Calculated properties

trigonal SiC (P3m1) by GFN1-xTB (tight binding) → mean atomic volume 11 Å^3/atom [lab value: SiC (R3m): volume = 10.36 Å³/atom (diffraction)]
orthorhombic Al3B3N5P (Amm2) by PET-OMAD-S (machine-learned potential) → lowest q = 0 optical phonon frequency ν_opt (minus sign if imaginary) -289.8 cm^-1
TaNbC (P-3m1), -0.75% biaxial strain in the (11-20) plane by PET-OMat-S (machine-learned potential) (remark: without LO-TO splitting) → highest optical phonon frequency at Γ 634 cm^-1
tetragonal Ga2NP (P-4m2) by DFT-PBEsol → G_VRH 66.61 GPa, VRH-averaged elastic modulus E 168.2 GPa, elastic stiffness c11 220.3 GPa, elastic stiffness c12 49.35 GPa, elastic stiffness c13 87.70 GPa, elastic stiffness c33 174.1 GPa